Crystal; Space group; Case; observed; Theory; Remark; Result
AsSeI; C2/m, monoclinic; -; -; DD-r2SCANH; -; calculated smallest direct gap 1.657 eV
FeB-type zirconium monogermanide; -; -2.25% equibiaxial strain in (001); -; CHGNet 0.3.0 (machine-learned potential); -; volume 19 Å³ per atom
MnSnCl6; P312, trigonal; lattice fixed to that of MgSnCl6; -; MACE-MPA-0 (machine-learned potential); -; "shear modulus (Hill average) 15.43 GPa; Young's modulus (Hill average) 39.49 GPa; elastic constant C11 48.77 GPa; elastic constant C12 19.51 GPa; elastic constant C13 18.12 GPa; elastic constant C33 60.43 GPa"
Cu4SnPbS4Se2; Cm, monoclinic; -; -; r²SCAN; -; mean distance from the Sn site to its 4 nearest neighbours 2.525 Å
C4H4GaI3N2; P-1; -; volume 19.56 Å³/atom (123 K, diffraction); r2SCAN+D3(BJ); -; volume 19 Å³ per atom
Te2O2SeS; Pm, monoclinic; +2% equibiaxial strain in (001); -; rev-vdW-DF2; doubtful: it relaxed to a cell whose proportions differ from the given one's by over 8%; volume 19 Å³ per atom
Mg4La2AuAg; Amm2, orthorhombic; Amm2 ordering, 44% unlike pairs; -; MS-PBEl; doubtful: it includes the strain energy of another functional's geometry; energy relative to the Amm2 order with 67% unlike pairs -1.258 meV/atom
TaCu; Cmcm; -; -; GGA-PBEsol; -; "transverse speed of sound in a polycrystal 2.073 km/s; elastic Debye temperature 284.6 K"
Nb3MoC4; R-3m; -; -; HSE03; -; density of states within about 0.2 eV of the Fermi level 0.327 states/eV per atom
ordered Pt3In0.5Al0.5; P4/mmm, tetragonal; -; -; r²SCAN; -; "lattice constant a 3.953 Å; lattice constant c 7.911 Å; density 17.63 g/cm³; mean distance to the nearest neighbour 2.745 Å"
PrAgAl3; I4mm, tetragonal; +1.5% equibiaxial strain in (100); -; GGA-PBEsol; -; "density of states within about 0.2 eV of the Fermi level 1.779 states/eV per atom; spin polarisation near the Fermi level 81.62 %; largest spin moment on one atom 2.111 μB; energy relative to the unstrained cell 3.787 meV/atom"
selenium (Se); R-3m, rhombohedral; -; Se (hexagonal (metallic), P3121): density 4.79 g/cm³; r2SCAN+D3(BJ); -; "lattice constant a 3.402 Å; lattice constant c 15.62 Å; density 5.024 g/cm³; mean distance to the nearest neighbour 2.155 Å; shortest distance from Se to its first shell of neighbours 2.155 Å; longest distance from Se to its first shell of neighbours 2.155 Å"
AsFI2; Cm, monoclinic; -; -; r2SCAN+D3(BJ); -; formation energy -1.0 eV per atom
ordered W0.5Mo0.5Se2; P-6m2, hexagonal; P-6m2 ordering, 50% unlike pairs; -; mBEEF; doubtful: it includes the strain energy of another functional's geometry; energy relative to the P-6m2 order with 0% unlike pairs -2.008 meV/atom
Nb2MnTe4; C2/m, monoclinic; spin spiral, turn angle 120°; -; WC; -; magnetic moment 0.0 μB per atom
Ta8Nb3; C2/m; at 4.5 GPa; -; GGA-PBEsol; -; volume 17 Å³ per atom
Pd6CuAuIn2; P-1, triclinic; +1.6% equibiaxial strain in (001), other strain components zero; -; HSE; -; calculated band gap 0.0 eV
plutonium dodecaboride (PuB12); Fm-3m, cubic; +2% uniaxial deformation along [001]; -; HSE; -; magnetic moment 0.4 μB per atom
NiGaF5; Immm, orthorhombic; -; -; GGA-PBEsol; -; volume 13 Å³ per atom
Cu2C3S3; P-1, triclinic; 3 GPa; -; GGA-PBEsol; -; volume 14 Å³ per atom
KTO (KTaO3); Pm-3m, cubic; +1% equibiaxial strain in (110); unstrained KTaO3 (Pm-3m): volume 12.69 Å³/atom (298 K, diffraction); GGA-PBEsol; -; volume 13 Å³ per atom
YScTl2Te4; P2/m, monoclinic; -; -; GGA-PBEsol; -; formation energy -1.0 eV per atom
CoPt2Ni9; P4/mmm; -1.6% uniaxial strain along [100]; -; GGA-PBEsol; -; volume 11 Å³ per atom
SbS2; C2/m, monoclinic; -; -; SevenNet-l3i5+D3(BJ) (machine-learned potential); -; volume 23 Å³ per atom
carbon dioxide (CO2); Fm-3m, cubic; -; -; SevenNet-l3i5 (machine-learned potential); doubtful: it includes the strain energy of another functional's geometry; formation energy 2.1 eV per atom
Ti3MoRu2; P4/mmm, tetragonal; -; -; SevenNet-0 (machine-learned potential); -; "shear modulus (Hill average) 42.20 GPa; Young's modulus (Hill average) 118.3 GPa; elastic constant C11 268.9 GPa; elastic constant C12 167.8 GPa; elastic constant C13 165.7 GPa; elastic constant C33 265.8 GPa"
krypton (Kr); Fm-3m, cubic; -; "a = 5.72 Å (fcc); Kr (solid, Fm-3m): density 2823 kg/m³ (solid at melting point)"; HSE06+D3; -; "lattice constant a 6.021 Å; density 2.551 g/cm³; mean distance to the nearest neighbour 4.257 Å; shortest distance from Kr to another atom 4.257 Å"
Cs2RbCrF6; Fm-3m; -; -; r²SCAN; -; volume 19 Å³ per atom
ordered Rb0.5K0.5PbP; P3m1, trigonal; lattice fixed to that of RbKPb2As2; -; r2SCAN+SOC; -; hole mass (harmonic mean over directions) 0.378 m_e
RbVN2; Fd-3m, cubic; -; -; r²SCAN; without LO-TO splitting; highest zone-center phonon 1070 cm⁻¹
ScPtAg2; P4/mmm, tetragonal; -; -; GGA-PBEsol; -; bulk modulus 135 GPa
RbMg4As3; P4/mmm, tetragonal; -; -; PET-OMAD-S+D3(BJ) (machine-learned potential); without LO-TO splitting; highest zone-center phonon 317 cm⁻¹